Simulation summary

HSE06 gives MgAg2SiS4 [I-42m] (under 1 GPa pressure) a calculated lowest direct band-gap energy E_dir of 2.813 eV.
OFR2 predicts that Mo2P3 [P-6m2] (+2.25% biaxial strain in the (0001) plane) has a near-Fermi-level density of states (DOS, window half-width ≈ 0.2 eV) of 0.205 states/eV per atom, an energy difference ΔE with respect to the unstrained lattice of 12.58 meV per atom and an average of the two in-plane principal stresses (tension taken as positive) of 5.728 GPa.
r²SCAN+D3(BJ) gives HfTi2Se6 [R-3] a near-Fermi-level density of states (DOS, window half-width ≈ 0.2 eV) of 0.119 states/eV per atom.
r2SCAN predicts that PtSi2 [Pnnm] has a formation energy from the elements of -0.42 eV/atom.
PET-OMAD-S (machine-learned potential) predicts that In4PAs2Sb [I-4] has a formation energy from the elements of -0.15 eV/atom.
PBEsol gives MnCo2Sn [Fm-3m] (-3% [110] uniaxial strain) a volume of 12.7 Å3/atom. In the lab, unstrained MnCo2Sn (Fm-3m) shows a volume of 13.57 Å³/atom (diffraction).
LDA gives BaSr2ZnSi2O8 [P-3m1] a calculated VBM–CBM gap of 4.40 eV.
PBEsol gives Cs3F2Br [P-3m1] (-3% isotropic strain within the (10-10) plane) an ε(0) of 8.6.
optB86b-vdW gives Ba2AgSi [R3m] a near-Fermi-level density of states (DOS, window half-width ≈ 0.2 eV) of 0.759 states/eV per atom and a ⟨vF⟩ of 2.684 10⁵ m/s.
SevenNet-0 (machine-learned potential) predicts that InGa5P5Sb [P3m1] ((0001) in-plane biaxial strain of +2.4%, no out-of-plane cell relaxation) (remark: without LO-TO splitting) has a highest optical phonon frequency at Γ of 326 cm-1.
PBEsol+DMFT predicts that TiCrNiAl [F-43m] (+2.4% [001] uniaxial strain) has a largest long-lived d-shell local moment in the paramagnetic state of 2.346 Bohr magnetons and a max. d-shell μ_inst of 2.880 Bohr magnetons.
TM predicts that Zn3Al5 [Cmmm] has a formation energy from the elements of 0.04 eV/atom.
SevenNet-0+D3(BJ) (machine-learned potential) gives Rb2LiTlI4 [P2/m] a volume of 41.3 Å3/atom.
PBEsol predicts that sodium metaborate (NaBO2) [Cmc21] has a lowest optical phonon frequency at Γ (imaginary shown as negative) of 58.41 cm-1.
LDA (VWN) gives Nb6InBi [Pm-3] (remark: doubtful: it includes the strain energy of another functional's geometry) an excess enthalpy over a mechanical mixture of Pm-3n Nb3In and Pm-3n Nb3Bi of 10.04 meV per atom.
PET-OMat-S (machine-learned potential) predicts that Hf2ZrTi3N6 [C2/m] has a shear sound speed (polycrystalline) of 4.072 km s⁻¹ and a Debye temperature (elastic) of 609.9 K.